DFT results

Within HSE06@PBE, ordered Cd0.25Zn0.75O [Amm2, no. 38] is found to have a computed electronic band gap of 1.75 eV. In experiments on Cd0.25Zn0.75O (alloy, P63mc), the band gap is 2.46 eV (film, near-band-edge luminescence). Hf2Ni2GeSi3 [Pm] was studied in DFT (LDA), where its computed electronic band gap equals 0.00 eV. Within DFT-PBEsol, Ni2Fe2N [P4/mmm, no. 123] is found to have a computed electronic band gap of 0.00 eV. YSc3InN5 [R3m, no. 160] (+1.5% [1-100]/[0001] shear strain) was studied in AM05, where its computed electronic band gap equals 0.42 eV. CuC6 [P6/mmm, no. 191] was studied in DFT-PBE, where its computed electronic band gap equals 0.00 eV. Within GW (G0W0@PBEsol), ordered GeS0.5Se0.25Te0.25 [Pm, no. 6] ((001) in-plane biaxial strain of +2%) is found to have a computed electronic band gap of 1.05 eV. Within GLLB-SC, ordered ZnS0.5Se0.5 [P3m1, no. 156] ((0001) in-plane biaxial strain of -3.6%) is found to have a computed electronic band gap of 2.34 eV. Within WC, Zr5C2N3 [C2/m, no. 12] is found to have a computed electronic band gap of 0.00 eV. Within DFT-PBEsol, ordered In0.25Ga0.25Al0.5Sb [P1, no. 1] (ordered P1 structure with 58% unlike-atom pairs) is found to have a computed electronic band gap of 0.23 eV. silicon(IV) oxide (SiO2) [C2, no. 5] (pressure: 10 GPa) was studied in HSE06@PBE, where its computed electronic band gap equals 7.53 eV. As measured, SiO2 (α-quartz, P3121) at ambient pressure has a band gap of 8.9 eV. TaNiAl2 [I-4m2, no. 119] was studied in SCAN, where its computed electronic band gap equals 0.00 eV. Within HSE06@PBE, Ge7Si5 [R3] is found to have a computed electronic band gap of 0.82 eV.